Calculated properties

Within r²SCAN, orthorhombic Sc4BS3 (space group Cmmm) is found to have a V/N of 17.2 Å3/atom.
Zr4PdZn (space group P4/mmm) was studied in SOGGA, where its V/N equals 19.4 Å3/atom.
ζ-V4C3 was studied in GGA-PBEsol, where its V/N equals 9.5 Å3/atom.
orthorhombic Ag2Ni2CaSrSi4 (space group C222) was studied in vdW-DF-cx, where its V/N equals 17.6 Å3/atom.
LaRh3B (space group Pm-3m) was studied in BLYP, where its V/N equals 16.6 Å3/atom. In the lab, it shows a volume of 15.42 Å³/atom (diffraction).
Within rVV10, triclinic ReLi2Br4Cl2 (space group P-1) (remark: not the ground state) is found to have a V/N of 24.3 Å3/atom.
orthorhombic NiPdSr (space group Imma) was studied in HSE, where its V/N equals 18.6 Å3/atom.
orthorhombic In3AsSb2 (space group Imm2) was studied in DFT-LDA, where its V/N equals 31.6 Å3/atom.
Within DFT-LDA, orthorhombic Al3ScN4 (space group Amm2) (pressure: 2 GPa) is found to have a V/N of 11.0 Å3/atom.
tetragonal NiMo2Si2 (space group P4/mbm) was studied in r²SCAN, where its V/N equals 13.2 Å3/atom.
Within PET-MAD-S 1.6 (machine-learned potential), rhombohedral Hg4SSe3 (space group R3m) is found to have a V/N of 28.9 Å3/atom.
trigonal NbSrSbO6 (space group P312) was studied in WC, where its V/N equals 14.4 Å3/atom.
orthorhombic SrO2 (strontium peroxide) (space group Immm) was studied in HSE, where its V/N equals 15.3 Å3/atom. As measured, SrO2 (I4/mmm) has a volume of 13.76 Å³/atom (diffraction).
PCl3 (space group P63) was studied in HSE06+D3, where its V/N equals 33.0 Å3/atom.
monoclinic Zn3HgS2Se2 (space group Pm) (under uniaxial strain of +2% in the [100] direction) was studied in Stillinger-Weber (force field), where its V/N equals 22.8 Å3/atom.
orthorhombic In4IrCuSr2 (space group Amm2) was studied in PET-OMat-S (machine-learned potential), where its V/N equals 24.7 Å3/atom.
Within N12, monoclinic NiCoIr2 (space group C2/m) (under uniaxial strain of +1.5% in the [100] direction) is found to have a V/N of 12.6 Å3/atom.
orthorhombic CuNaRb3I5 (space group Imm2) was studied in HSE, where its V/N equals 40.5 Å3/atom.
rhombohedral In2PSb (space group R3m) (pressure: 1.5 GPa) was studied in MACE-MPA-0 (machine-learned potential), where its V/N equals 30.3 Å3/atom.
trigonal Cu3Mg3S4Te2 (space group P3m1) was studied in MACE-MPA-0 (machine-learned potential), where its V/N equals 23.4 Å3/atom.
orthorhombic VCu2CsS4 (space group Ama2) was studied in optPBE-vdW, where its V/N equals 24.6 Å3/atom.
Within DFT-LDA, tetragonal Zn4SSeTe2 (space group I-42m) is found to have a V/N of 23.6 Å3/atom.
Mg3CdS4 (space group P-43m) was studied in PET-MAD-S 1.6 (machine-learned potential), where its V/N equals 23.3 Å3/atom.
chalcopyrite zinc tin nitride (-1% biaxial strain parallel to (001)) was studied in M06-SX, where its V/N equals 13.2 Å3/atom.